{"compound": "Ga6As3P2Sb", "space_group": "Cm", "method": "TASK", "strong-absorption edge at α = 10 × 10⁴ cm⁻¹ [eV]": 2.050, "spectral reflectance at 589 nm [%]": 36.74, "refractive index at 589 nm": 4.006, "imaginary refractive index (589 nm)": 0.520, "refractive index at 193 nm": 1.673, "imaginary refractive index (193 nm)": 2.780}
{"compound": "SeO3", "space_group": "Cmcm", "method": "HSE06+D3", "electron effective mass [m_0]": 0.72}
{"compound": "orthorhombic TaYN₂O", "space_group": "Pmc2₁, no. 26", "method": "hybrid DFT (HSE06)", "calculated electronic band gap [eV]": 3.63, "experiment": "TaYN2O (alloy, Pnma): band gap 2.1 eV (diffuse reflectance)"}
{"compound": "C16H10ZnN4O2", "space_group": "P-1", "system": "at 2 GPa", "method": "DD-RSH-CAM", "calculated smallest direct gap [eV]": 4.406}